{"formula": "orthorhombic-I zirconia", "case": "+1.6% biaxial strain in the (001) plane, other dimensions held", "experiment": "unstrained ZrO2 (monoclinic, P21/c): smallest direct gap 5.3 eV (electron energy loss spectroscopy)", "xc": "HSE06", "theoretical smallest direct gap [eV]": 5.425}